Computed values

| Crystal | Space group | Case | Functional | Result | measured |
|---|---|---|---|---|---|
| Cu$_{3}$Se$_{2}$ | #155 | at a pressure of 8 GPa | DFT-HSE06 | volume per atom 15.6 Å3/atom | Cu3Se2 (P-421m) at ambient pressure: volume = 17.54 Å³/atom (diffraction) |
| Li4HF3 | Pm-3m | +1.5% uniaxial strain along [111], other dimensions held | rSCAN | hole eff. mass (directional harmonic avg.) 2.164 m₀ | - |